Simulation summary

Calculations on In2CdGeSe4 (I-42m) with rev-vdW-DF2 yield a V/N of 27.3 Å³/atom.

Calculations on CsH4PdRb (P-4n2) with DFT (r2SCAN) yield a V/N of 22.9 Å³/atom.

With SevenNet-0 (machine-learned potential), we obtain for AgMoRu5W (Amm2) a V/N of 15.1 Å³/atom.

With PET-OMat-S (machine-learned potential), we obtain for Ag5La2LiY4 (I4/mmm) a V/N of 25.6 Å³/atom.

Calculations on Cu2RhSe4 (P2/m) with DFT-PBEsol yield a V/N of 18.4 Å³/atom.

With DFT-PBEsol, we obtain for NiCuAl2 (R3m) a V/N of 13.1 Å³/atom.

Calculations on InGaBSb3 (Imm2) with PET-MAD-S 1.6 (machine-learned potential) yield a V/N of 26.7 Å³/atom.

With DFT-PBEsol, we obtain for Al2GeRu3 (P2/m) a V/N of 13.2 Å³/atom.

With DFT (r2SCAN), we obtain for BaBrHSe (Cmc21) a V/N of 30.8 Å³/atom.

With DFT (r2SCAN), we obtain for NbPd2 (I4/mmm) a V/N of 15.9 Å³/atom.

With r²SCAN+SOC, we obtain for GeInMg2Sr (I4mm) a V/N of 25.5 Å³/atom.

Calculations on AgIn2NaTe4 (I-42m) with hybrid DFT (HSE06) yield a V/N of 36.1 Å³/atom.

Calculations on AlAs2Ga2P (F222) with GFN1-xTB (tight binding) yield a V/N of 18.5 Å³/atom.

Calculations on Au4MgTi (Cmmm) with DFT-PBEsol yield a V/N of 16.6 Å³/atom.

With DFT-PBEsol, we obtain for Al8Si (I4/mmm) a V/N of 15.9 Å³/atom.

With r²SCAN+rVV10, we obtain for HfNbSe3Te (Pm) a V/N of 24.7 Å³/atom.

Calculations on Ba2CoMn2NiP4 (C222) with r²SCAN+rVV10 yield a V/N of 17.8 Å³/atom.

Calculations on Pb4SnS5 (I4/m) with r²SCAN+rVV10 yield a V/N of 25.8 Å³/atom.

With PET-OMat-S (machine-learned potential), we obtain for FeNiGe (P63/mmc) (remark: not the ground state) a V/N of 12.1 Å³/atom.

Calculations on O6Pb2ReZn (I4/m) with SevenNet-l3i5 (machine-learned potential) yield a V/N of 13.1 Å³/atom.

Calculations on O2Sn (P6222) with DFT (r2SCAN) yield a V/N of 22.8 Å³/atom. In the lab, O2Sn (P42/mnm) shows a volume of 11.92 Å³/atom (diffraction).

With DFT-PBEsol, we obtain for BiGaIn4Sn2 (P-4m2) a V/N of 25.7 Å³/atom.

With PET-MAD-S 1.6 (machine-learned potential), we obtain for ordered Sr0.5Ca0.5MgHg2Al2 (C2/m) a V/N of 22.4 Å³/atom.

With SevenNet-0 (machine-learned potential), we obtain for Ga2GeSe (I-42d) a V/N of 24.6 Å³/atom.